Calculations on monoclinic Na2In2GeSe6 (space group Cc) with rev-vdW-DF2 yield a lattice constant a of 12.767 Å, a lattice constant b of 8.165 Å, a lattice constant c of 12.904 Å and a cell angle β of 108.97 degrees.
Calculations on α-MnS with revTPSS yield a lattice constant a of 5.122 Å. Experiment gives it a = 5.22 Å.
Calculations on tetragonal europium selenide (EuSe2) (space group I4/mcm) with RPBE yield a lattice constant a of 6.466 Å and a lattice constant c of 7.888 Å. In experiments on it, a = 6.396, c = 7.859 Å (tetragonal, single crystal, 273 K, single-crystal X-ray diffraction).
Calculations on Cs2Hg6S7 (space group P42nm) with B3LYP yield a lattice constant a of 14.553 Å and a lattice constant c of 4.307 Å. When Cs2Hg6S7 (P42nm) is measured, a = 13.958, c = 4.159 Å (tetragonal).
Calculations on corundum-type Mg4Nb2O9 with RPBE yield a lattice constant a of 5.254 Å and a lattice constant c of 14.290 Å. Experimentally, Mg4Nb2O9 (P-3c1) has a = 5.161, c = 14.028 Å (diffraction).
Calculations on monoclinic NaAsS2 (space group P21/c) with r2SCAN0 yield a lattice constant a of 5.868 Å, a lattice constant b of 11.473 Å, a lattice constant c of 5.578 Å and a cell angle β of 91.27 degrees.
With HSE06+D3, we obtain for delta-CsPbI3 a lattice constant a of 10.300 Å, a lattice constant b of 4.725 Å and a lattice constant c of 17.549 Å. In experiments on it, a = 10.455, b = 4.801, c = 17.773 Å (powder X-ray diffraction, on the paper's own axes).
With PBE+D3, we obtain for magnetite (Fe3O4) (remark: D3 may have made this false) a lattice constant a of 8.338 Å. Experiment gives it a = 8.396 Å.
With BEEF-vdW, we obtain for rhombohedral lithium tin arsenide (LiSn2As2) (space group R-3m) a lattice constant a of 4.074 Å and a lattice constant c of 26.040 Å.
Calculations on AlB2-type UB2 with BEEF-vdW yield a lattice constant a of 3.092 Å and a lattice constant c of 4.021 Å. Experiment gives it a = 3.134, c = 3.986 Å (C32, U-rich).
Calculations on potassium blue bronze (K3Mo10O30) with PBE+D3 yield a lattice constant a of 18.513 Å, a lattice constant b of 7.554 Å, a lattice constant c of 10.040 Å and a cell angle β of 118.65 degrees.
Calculations on antifluorite Mg2Sn with MS2 yield a lattice constant a of 6.761 Å. In the lab, Mg2Sn (Fm-3m) shows a = 6.784 Å (antifluorite).
Calculations on orthorhombic zirconium silicide (ZrSi2) (space group Cmcm) with revTPSS yield a lattice constant a of 3.682 Å, a lattice constant b of 14.580 Å and a lattice constant c of 3.661 Å. When it is measured, a = 3.72, b = 14.76, c = 3.67 Å (diffraction, on the paper's own axes).
Calculations on SrMgF4 (space group P21) with B3LYP yield a lattice constant a of 7.623 Å, a lattice constant b of 17.013 Å, a lattice constant c of 7.863 Å and a cell angle β of 104.87 degrees.
Calculations on cubic cesium tin iodide (Cs2SnI6) (space group Fm-3m) with vdW-DF2 yield a lattice constant a of 12.065 Å. In the lab, it shows a = 11.534 Å (10 K, time-of-flight neutron powder diffraction).
With vdW-DF2, we obtain for monoclinic indium sulfide (In6S7) (space group P21/m) a lattice constant a of 9.559 Å, a lattice constant b of 4.072 Å, a lattice constant c of 18.071 Å and a cell angle β of 102.44 degrees. As measured, it has a = 9.09, b = 3.887 Å (crystal structure determination, on the paper's own axes).
Calculations on triclinic NaSi3BO8 (space group P-1) with LAK yield a lattice constant a of 6.809 Å, a lattice constant b of 7.181 Å, a lattice constant c of 7.423 Å, a cell angle α of 115.65 degrees, a cell angle β of 100.59 degrees and a cell angle γ of 107.04 degrees. In experiments on it, a = 7.839, b = 12.373, c = 6.807 Å (triclinic feldspar, B ordered in T1o, single crystal, 300 K, C-1 setting, single-crystal X-ray diffraction, on the paper's own axes).
With revTPSS, we obtain for demicheleite-(Br) (BiSBr) (space group Pnma) a lattice constant a of 8.177 Å, a lattice constant b of 4.046 Å and a lattice constant c of 10.121 Å. In the lab, BiSBr (Pnma) shows a = 8.155, b = 4.064, c = 9.86 Å (powder X-ray diffraction, on the paper's own axes).
With DFT-HSE06, we obtain for wurtzite GaN a lattice constant a of 3.185 Å and a lattice constant c of 5.177 Å. Measurements on it find a = 3.189, c = 5.185 Å (300 K).
With DFT-r2SCAN, we obtain for pyrite-type NiS2 a lattice constant a of 5.695 Å. In the lab, NiS2 (Pa-3) shows a = 5.689 Å (pyrite, single crystal, powder x-ray diffraction).
With HSE06+D3, we obtain for monoclinic Cu2GeS3 a lattice constant a of 6.365 Å, a lattice constant b of 11.164 Å, a lattice constant c of 6.354 Å and a cell angle β of 108.60 degrees. In the lab, it shows a = 5.3 Å (on the paper's own axes).
With DFT-PBE, we obtain for Cs2Ag2TiS4 (space group P42/mcm) a lattice constant a of 6.097 Å and a lattice constant c of 13.982 Å. In the lab, it shows a = 6.024, c = 13.566 Å (153 K, X-ray diffraction).
Calculations on xenotime ErPO4 with SCAN yield a lattice constant a of 6.804 Å and a lattice constant c of 5.956 Å. Experimentally, it has a = 6.851, c = 5.997 Å (xenotime, single crystal, single-crystal X-ray diffraction).
With vdW-DF-cx, we obtain for wurtzite CdS (space group P63mc) a lattice constant a of 4.137 Å and a lattice constant c of 6.733 Å. In experiments on it, a = 4.16, c = 6.756 Å (wurtzite).